{"formula": "MgCd2ZnSe4", "sg": "I-4", "xc": "PBEsol+U", "CBM effective mass [m_0]": 0.11}
{"formula": "C1 N1 Na1 O1", "sg": "R3m", "case": "(11-20) surface, 5.2 Å film", "xc": "r²SCAN", "E_surf [J m-2]": 0.28}
{"formula": "ordered TiCoSb0.5As0.5", "sg": "P-4m2", "xc": "HSE", "remark": "doubtful: it includes the strain energy of another functional's geometry", "excess enthalpy over a mechanical mixture of F-43m TiCoSb and F-43m TiCoAs [meV per atom]": 35.34}
{"formula": "ordered GaP0.5As0.5", "sg": "R3m", "expt.": "GaP0.5As0.5 (alloy, F-43m): band gap = 2.0 eV (300 K)", "xc": "r²SCAN", "calculated max. energy gap near E_F [eV]": 1.439, "calculated E_gap (HOMO-LUMO) [eV]": 1.439}
{"formula": "MgO", "sg": "Pm-3n", "case": "Sb substituting for Mg, 1 in 12", "expt.": "undoped MgO (rock salt, Fm-3m): band gap = 7.7 eV", "xc": "LDA", "calculated max. energy gap near E_F [eV]": 1.858, "calculated E_gap (HOMO-LUMO) [eV]": 0.000}
{"formula": "ordered Hf0.5Zr0.5SeTe", "sg": "P2/m", "case": "ultrathin sheet, 1 layer", "xc": "rVV10", "calculated band gap [eV]": 0.00}
{"formula": "Al6 Ga4 In1 N12 Sc1", "sg": "P1", "xc": "GGA-PBEsol", "remark": "doubtful: it relaxed to a cell whose proportions differ from the given one's by over 8%", "CBM effective mass [m_0]": 0.26}
{"formula": "ordered Hf0.5Zr0.5S2", "sg": "C2/m", "xc": "optB88-vdW", "calculated band gap [eV]": 0.73}
{"formula": "C1 N3 Zr4", "sg": "R-3m", "case": "(11-20) surface, 8.2 Å film", "xc": "GGA-PBE", "DOS near E_F (about ±0.2 eV) [states/eV per atom]": 0.449}
{"formula": "Ga1 Li2 P1 Te1", "sg": "P4/mmm", "case": "tin replacing phosphorus (SnP), 1 in 5", "xc": "PW91", "remark": "doubtful", "DOS near E_F (about ±0.4 eV) [states/eV per atom]": 0.260}
{"formula": "Al1 Ga4 In1 P6", "sg": "P1", "case": "neutral gallium antisite on the phosphorus site (GaP) (site 2 of 6), 24-atom cell", "xc": "GGA-PBEsol", "M_tot per cell [Bohr magnetons]": 0.075, "maximum spin magnetic moment on a single atom [Bohr magnetons]": 0.012}
{"formula": "ordered Ga0.5Al1.5O3", "sg": "Cm", "case": "neutral aluminum-site vacancy (VAl) (site 3 of 3), 30-atom cell, from the pure elements", "xc": "PBE+D3(BJ)", "remark": "doubtful: it includes the strain energy of another functional's geometry", "formation enthalpy [eV]": 12.52}
{"formula": "Hf3 Nb1 S8", "sg": "P2/m", "case": "neutral hafnium-site vacancy (VHf) (site 1 of 3), 24-atom cell, from the pure elements", "xc": "GGA-PBEsol", "remark": "doubtful: it includes the strain energy of another functional's geometry", "formation enthalpy [eV]": 8.85}
{"formula": "ordered Cd0.5Zn0.5WO4", "sg": "P2", "case": "vanadium replacing tungsten (6-fold site), 1 in 4", "xc": "AM05", "remark": "doubtful", "M_tot per cell [Bohr magnetons]": 0.917}
{"formula": "Pt1 Ru3", "sg": "Imm2", "case": "(100) surface, 4.1 Å film", "xc": "r²SCAN", "WF [eV]": 4.60}
{"formula": "ordered Ga0.4Al0.6Sb", "sg": "Imm2", "case": "(100) surface, 8.7 Å film", "xc": "SCAN", "calculated band gap [eV]": 0.86}
{"formula": "O2 Ti1", "sg": "Pnma", "case": "(010) surface, 9.4 Å film", "expt.": "O2 Ti1 (phase not stated): electron affinity = 4.1 eV", "xc": "HSE", "electron affinity [eV]": 3.91}
{"formula": "ordered Ge0.25Si0.75", "sg": "R3m", "case": "(11-20) surface, 5.8 Å film, hydrogen-capped", "xc": "HSE06@PBE", "calculated band gap [eV]": 2.14}
{"formula": "W2Ga5", "sg": "P4/mbm", "case": "(100) surface, 13.6 Å film", "xc": "r2SCAN+rVV10", "DOS near E_F (about ±0.2 eV) [states/eV per atom]": 0.490}
{"formula": "Ga1 Mn1 Sn1", "sg": "P4/nmm", "xc": "GGA-PBEsol", "net spin moment [Bohr magnetons per atom]": 0.71}
{"formula": "CrSi2-type TaGe2", "case": "(0001) surface, 11.2 Å film", "xc": "GGA-PBE", "WF [eV]": 4.30}
{"formula": "Mo2S3Se", "sg": "Pmm2", "case": "neutral Se interstitial, 24-atom cell, from the pure elements", "xc": "TPSS", "remark": "doubtful: it includes the strain energy of another functional's geometry", "formation enthalpy [eV]": 3.02}
{"formula": "hcp Lu", "case": "(10-10) surface, 12.2 Å film", "xc": "SevenNet-l3i5 (machine-learned potential)", "E_surf [J m-2]": 0.72}
{"formula": "wurtzite CdSe", "sg": "P6_3mc", "case": "(10-10) surface, 15.2 Å film", "expt.": "bulk CdSe (P63mc): band gap = 1.7 eV (300 K)", "xc": "HSE06+D3(BJ)", "calculated smallest direct gap [eV]": 1.880}
{"formula": "InGa3O6", "sg": "Cm", "case": "neutral O vacancy (site 2 of 6), 30-atom cell", "xc": "r²SCAN", "greatest distance moved by any host atom [angstrom]": 0.196}
{"formula": "6R-CaSi2", "case": "(11-20) surface, 3.9 Å film", "xc": "GGA-PBE", "mean nearest-neighbour distance [angstrom]": 2.522, "separation of the film's two opposite outermost atomic planes [angstrom]": 2.135, "minimum nearest-neighbour distance [angstrom]": 2.286}
{"formula": "Mn2AsPS6", "case": "sheet", "xc": "WC", "maximum spin magnetic moment on a single atom [Bohr magnetons]": 1.926}
{"formula": "reidite (ZrSiO4)", "sg": "I4_1/a", "case": "(001) surface, 10.6 Å film", "expt.": "bulk ZrSiO4 (phase not stated): band gap = 6.5 eV", "xc": "HSE06@PBE", "calculated band gap [eV]": 6.05}
{"formula": "Mo1 S1 Se1", "sg": "P-6m2", "case": "neutral molybdenum-site vacancy (VMo) (next to 6 S), under +0.8% of biaxial strain in the (0001) plane, 24-atom cell", "xc": "PBE+D3(BJ)", "mean outward NN displacement Δr around the defect [angstrom]": 0.034, "greatest distance moved by any host atom [angstrom]": 0.056}
{"formula": "Cd3 Mg1 O6 Zn2", "sg": "P31m", "xc": "MACE-MPA-0 (machine-learned potential)", "E_form [eV per atom]": -1.52}
{"formula": "chalcopyrite CdSiAs2", "sg": "I-42d", "expt.": "electronic permittivity = 11.6 (in the basal plane)", "xc": "GGA-PBEsol", "remark": "doubtful", "average high-frequency dielectric constant": 13.73, "orientationally averaged refractive index in the long-wavelength limit": 3.705}
{"formula": "kesterite Cu2ZnSnS4", "case": "neutral zinc antisite on the tin site (ZnSn), 32-atom cell", "xc": "r²SCAN", "remark": "doubtful: the moment doesn't fit the electron count, so bands are partly filled on this k-mesh", "M_tot per cell [Bohr magnetons]": 0.666, "maximum spin magnetic moment on a single atom [Bohr magnetons]": 0.065}